With DFT-LDA, we obtain for FeIrPt₆ in I4/mmm (under biaxial strain of +2% in the (001) plane) a theoretical energy band gap of 0.00 eV.
Calculations on YTaN2O in P4mm (at 10 GPa) with LAK yield a theoretical energy band gap of 1.54 eV. Experimentally, YTaN2O (alloy, Pnma) at ambient pressure has a band gap of 2.1 eV (diffuse reflectance).
Calculations on NiVO<sub>4</sub> in No. 13 with BLYP yield an average DOS within approximately ±0.4 eV of the Fermi level of 0.400 states/eV per atom, a spin polarisation near the Fermi level of 47.49 % and a maximum site-projected spin moment of 0.711 μ_B.
Calculations on Fe2Pd5Ni3 in C2/m with DFT (PBEsol) yield a mean atomic volume of 12.9 Å³/atom.
Calculations on LaPt<sub>2</sub>GeSb in No. 129 with HSE06 hybrid DFT yield an average DOS within approximately ±0.2 eV of the Fermi level of 0.273 states/eV per atom.
With HSE12s, we obtain for Mg<sub>2</sub>Sc<sub>6</sub>O in No. 225 (-4.5% biaxial strain in the (110) plane) a theoretical energy band gap of 0.00 eV.
Calculations on FeCoSi in No. 62 (-1.2% biaxial strain in the (010) plane) with N12 yield a magnetic moment of 0.14 Bohr magnetons per atom.
Calculations on Lu<sub>2</sub>PBi in No. 129 with r2SCAN meta-GGA yield an average DOS within approximately ±0.2 eV of the Fermi level of 0.153 states/eV per atom.
Calculations on Hf2N in I41/amd with DFT (PBEsol) yield a ΔE<sub>f</sub> of -1.39 eV per atom.
With DFT (PBEsol), we obtain for Fe<sub>4</sub>RhGa<sub>5</sub> in No. 123 an average DOS within approximately ±0.2 eV of the Fermi level of 0.915 states/eV per atom, a spin polarisation near the Fermi level of -65.62 %, a maximum site-projected spin moment of 0.815 μ_B, a MAE (positive for easy axis) of 0.012 meV per atom, a K<sub>u</sub> of 0.161 MJ/m³ and a M<sub>orb</sub> for the most magnetic atomic species of 0.034 μ_B.
Calculations on H<sub>2</sub>Ca<sub>2</sub>O<sub>3</sub> in No. 164 (-1.6% uniaxial strain along [11-20]) with HSE06 hybrid DFT yield a theoretical direct gap E<sub>g</sub>,dir of 5.704 eV and a median of the optical transition energies of 11.78 eV.
Calculations on Zr2I4BrCl in Pm (at 1.5 GPa) with HSE12s yield a theoretical direct gap E<sub>g</sub>,dir of 0.977 eV.
Calculations on L10 CoPt with PBEsol+SOC yield an average DOS within approximately ±0.2 eV of the Fermi level of 1.134 states/eV per atom, a maximum site-projected spin moment of 1.768 μ_B and a maximum absolute m<sub>orb</sub> over all atomic sites of 0.090 μ_B. Measurements on it find an ordered moment of 1.7 μB (for Co, on a powder).
With DFT (PBEsol), we obtain for C<sub>6</sub>H<sub>12</sub>N<sub>2</sub>Te<sub>4</sub>Sn in No. 15 a m<sub>e</sub>* of 1.81 m_e.
Calculations on BaSn<sub>6</sub> in No. 63 with r2SCAN meta-GGA yield a ΔE<sub>f</sub> of -0.24 eV per atom.
Calculations on nitrogen in No. 194 (-1% biaxial strain in the (0001) plane) with TASK (remark: doubtful: the differences between the cells may be largely numerical noise or rounding) yield a m<sub>e</sub>* of 2.19 m_e.
Calculations on ZnAl<sub>2</sub>SnO<sub>6</sub> in No. 146 (R3 order with 77% unlike pairs) with SevenNet-l3i5 (machine-learned potential) yield an incompressibility of 185 GPa.
With r2SCAN meta-GGA, we obtain for IrCoGa<sub>2</sub> in No. 123 a magnetic moment of 0.15 Bohr magnetons per atom.
With r2SCAN meta-GGA, we obtain for B<sub>4</sub>SbAs<sub>3</sub> in No. 215 an incompressibility of 129 GPa.
With DFT (PBEsol), we obtain for ferrite (iron) an average DOS within approximately ±0.2 eV of the Fermi level of 0.944 states/eV per atom, an average Fermi velocity of 4.093 10⁵ m/s, a spin polarisation near the Fermi level of 46.96 % and a maximum site-projected spin moment of 2.158 μ_B. In the lab, Fe (Im-3m) shows an ordered moment of 2.2 μB (for Fe, neutron scattering).
With MS2, we obtain for Sn<sub>2</sub>GeC in No. 187 an average DOS within approximately ±0.2 eV of the Fermi level of 0.361 states/eV per atom.
Calculations on CsNaLaRuO<sub>6</sub> in No. 216 with MACE-MPA-0 (machine-learned potential) yield a min. optical phonon freq. at Γ (imag. as negative) of -68.27 cm⁻¹.
With DFT (PBEsol), we obtain for Fe2Co3Cu3 in P-4m2 a ΔE<sub>f</sub> of 0.11 eV per atom.
With r2SCAN meta-GGA, we obtain for Sr<sub>2</sub>CaBi<sub>2</sub> in No. 36 (+3% biaxial strain in the (001) plane) (remark: doubtful: it relaxed to a cell whose proportions differ from the given one's by over 8%) an energy difference ΔE with respect to the unstrained lattice of 7.529 meV per atom and an average of the two in-plane principal stresses (tension taken as positive) of 0.923 GPa.